First-principles data

compound & symmetry & case & measured & method & remark & result \\
\hline
ZrNbCN & R3m & (11-20) surface, 8.0 Å film & - & DFT-PBEsol & - & workfunction 3.29 eV \\
In3Ga2Sb2As3 & Cm & neutral In_Ga (next to 1 As and 3 Sb), vs. pure elements, 30 atoms/cell & - & DFT-PBE & - & E_form 0.23 eV \\
NaTaO3 & Cmcm & - & NaTaO3 (Pnma): volume 12.54 Å³/atom (diffraction) & CHGNet 0.3.0 (machine-learned potential) & - & volume per atom 17.2 Å³/atom \\
TaC & I4/mmm & neutral O interstitial, under -1.6% of biaxial strain in the (001) plane, 32-atom cell, C-rich & - & SevenNet-0 (machine-learned potential) & - & E_form 0.97 eV \\
MnFe & Pm-3m & - & - & DFT-r2SCAN & - & net magnetic moment μ 1.72 μB per atom \\
Sn2Si3C4Ge & Cm & neutral Ge_Si (site 2 of 3), calculated in a cell of 30 atoms & - & DFT-PBEsol & - & electronic density of states near the Fermi level (within about 0.4 eV) 0.162 states/eV per atom \\
Bi2Sb4Te9 & Cm & - & - & MACE-MPA-0+D3(BJ) (machine-learned potential) & - & formation energy -0.18 eV/atom \\
Cu3Ti-type Cu3Sn & - & (100)-oriented surface, 4.3 Å thick & - & DFT-PBEsol & - & average nearest-neighbor distance 2.584 Å; slab thickness d between the centres of the outermost atoms 2.637 Å; smallest interatomic separation 2.520 Å \\
1T-TiTe2 & P-3m1 & sheet, N = 3 layers & bulk TiTe2 (P-3m1): band gap 0 eV (metallic, no gap) & r2SCAN+D3(BJ) & - & calculated electronic band gap 0.00 eV \\
Zr2SSe2Te & Pm & - & - & PBE+D3(BJ) & - & average spacing between adjacent layers 6.215 Å \\
cubic Cu3N & - & P_N, 1 out of 8 & - & DFT-PBE & doubtful: it includes the strain energy of another functional's geometry & substitution energy E_sub 0.72 eV \\
SnGeSeTe & R3m & (11-20)-oriented surface, 4.2 Å thick & - & HSE06@PBE & - & electron affinity χ 3.66 eV \\
Li2InGaO4 & P-3m1 & - & - & DFT-PBE & doubtful & reciprocal of the direction-averaged inverse hole effective mass 1.429 m₀ \\
wurtzite GaP & P63mc & (10-10) surface, 10.1 Å film & GaP (zinc-blende, F-43m): surface energy 1.9 J/m² ((110) face) & PBE+D3(BJ) & doubtful: it includes the strain energy of another functional's geometry & specific surface energy 0.93 J/m² \\
beta-Ag2Te & P21/c & - & a = 8.162, b = 4.467, c = 8.973 Å (monoclinic beta phase, P21/c setting, on the paper's own axes), density 8.4 g/cm³ (hessite, calculated from X-ray cell) & DFT-PBEsol & - & lattice parameter a 7.829 Å; unit-cell edge length b 4.405 Å; length of lattice vector c 8.987 Å; mass density 8.711 g/cm^3; average nearest-neighbor distance 2.822 Å; β (conventional cell) 122.4 ° \\
La2GaAlO6 & R-3 & (11-20)-oriented surface, 10.8 Å thick & - & PBE+D3(BJ) & - & electron affinity χ 2.81 eV \\
Fe2O3 & R-3c & (10-11)-oriented surface, 5.8 Å thick & - & DFT-HSE06 & - & net magnetic moment μ 0.93 μB per atom \\
InGaSSe & - & Pb_In in a sheet, 1 out of 9 & - & DFT-HSE06 & doubtful & ionization potential (IP) 5.19 eV \\
WMoS3Se & Cm & sheet, N = 3 layers & - & PBE0@PBE & doubtful & electron affinity χ 4.30 eV \\
W2MoS4Se2 & P3m1 & neutral Mo_W (site 1 of 2), vs. pure elements, 36 atoms/cell & - & PBE+D3(BJ) & - & E_form -0.29 eV \\
HfSn2GeO8 & P2/m & - & - & DFT-PBE & - & formation energy -1.96 eV/atom \\
quartz-type GeO2 & - & - & volume 13.54 Å³/atom (298 K, diffraction) & DFT-PBEsol & - & volume per atom 13.5 Å³/atom \\
In8AsPSb6 & Imm2 & - & - & SevenNet-l3i5 (machine-learned potential) & - & polycrystalline P-wave velocity 3.388 km s⁻¹; transverse wave speed c_T in a polycrystalline solid 1.673 km s⁻¹; Θ_D (elastic) 171.9 K \\
HfTiN & Cmmm & - & - & DFT-PBE & - & electronic density of states near the Fermi level (within about 0.2 eV) 0.448 states/eV per atom \\
ordered Ga0.2Al0.8Sb & R3m & (11-20)-oriented surface, 4.4 Å thick & - & PET-MAD-S 1.6+D3(BJ) (machine-learned potential) & - & specific surface energy 0.65 J/m² \\
spinel LiTi2O4 & Fd-3m & - & - & SevenNet-l3i5 (machine-learned potential) & - & formation energy -2.86 eV/atom \\
GaAl2SbAs2 & I-4m2 & (100)-oriented surface, 8.4 Å thick & - & HSE06@PBE & - & calculated electronic band gap 1.44 eV \\
MnCl3 & P3212 & sheet, N = 2 layers & - & r2SCAN+rVV10 & not the ground state & ionization potential (IP) 6.98 eV \\
CdPtF6 & R-3 & Sn_Pt, 1 out of 4 & - & DFT-r2SCAN & doubtful: it includes the strain energy of another functional's geometry & substitution energy E_sub -6.02 eV \\
ordered AlAs0.5Sb0.5 & R3m & (11-20)-oriented surface, 10.4 Å thick & - & DFT (LDA) & - & electron affinity χ 4.71 eV \\
MoRu & P-6m2 & (11-20)-oriented surface, 12.3 Å thick & - & DFT (LDA) & - & electronic density of states near the Fermi level (within about 0.2 eV) 0.908 states/eV per atom \\
In4TeSeS2 & P3m1 & Bi substituting for Te, under -1.5% of biaxial strain in the (0001) plane (on the ordered crystal's own axes), 1 in 4 & - & r2SCAN+D4 & doubtful: the moment doesn't fit the electron count, so bands are partly filled on this k-mesh & cell spin magnetic moment 0.556 μ_B; highest spin magnetic moment among all atomic sites 0.142 μ_B \\